DFT results

Formula & Symmetry & System & Method & Theoretical Eg^dir [eV] & observed \\
\hline
orthorhombic PbZrO3 & Amm2 & +2% biaxial strain parallel to (001), zero out-of-plane strain & DFT-LDA & 2.765 & - \\
rhombohedral GeSe & R3m & - & LDA (VWN) & 0.432 & GeSe (Pnma): smallest direct gap 1.15 eV (single crystal, room-temperature absorption) \\
cubic BaHfS3 & - & - & optB88-vdW & 1.162 & - \\
cubic CdZnAl4O8 & F-43m & - & vdW-DF2 & 3.339 & - \\
ferroelectric orthorhombic ZrO2 & - & -3% biaxial strain parallel to (001), zero out-of-plane strain & GW (G0W0 from PBE) & 5.423 & unstrained ZrO2 (monoclinic, P21/c): smallest direct gap 5.3 eV (electron energy loss spectroscopy) \\
orthorhombic Mo2SSe3 & Imm2 & +2% biaxial strain parallel to (010), zero out-of-plane strain & rev-vdW-DF2 & 0.969 & - \\
ilmenite CdSnO3 & R-3 & - & DFT (PBEsol) & 1.153 & band gap 3.07 eV (ilmenite) \\
tetragonal BaSr2Sn3O9 & P4/mmm & - & HSE06@PBE & 3.641 & - \\
rhombohedral Zn2STe & R3m & - & DFT (PBE) & 0.315 & - \\
trigonal Al2NP & P3m1 & - & B3LYP & 0.779 & - \\
monoclinic Y2GeSiO7 & Cm & in the In2GeSiO7 lattice & PBE0@PBE & 7.521 & - \\
tetragonal InAlSb2 & P-4m2 & at 4 gigapascals & HSE06@PBE & 1.592 & - \\